How well do first-principles methods describe MgGa2 (P63/mmc)?

Lattice constant c
- calculated, r2SCAN: 6.907 Å
- experiment: 6.982 Å (diffraction)

Volume
- calculated, r2SCAN+SOC: 18.35 Å³/atom
- calculated, r2SCAN: 18.37 Å³/atom
- calculated, PBE: 19.28 Å³/atom
- calculated, PET-OMAD-S (machine-learned potential): 18.35 Å³/atom
- calculated, rev-vdW-DF2: 19.09 Å³/atom
- calculated, PBEsol: 18.35 Å³/atom
- experiment: 19.01 Å³/atom (diffraction)

Lattice constant a
- calculated, r2SCAN: 4.291 Å
- experiment: 4.343 Å (diffraction)